When wurtzite boron arsenide (P6₃mc, No. 186) (at 4 GPa) is calculated with r2SCAN-L, the volume is 13.4 Å3/atom. As measured, BAs (F-43m) at ambient pressure has a volume of 13.63 Å³/atom (diffraction).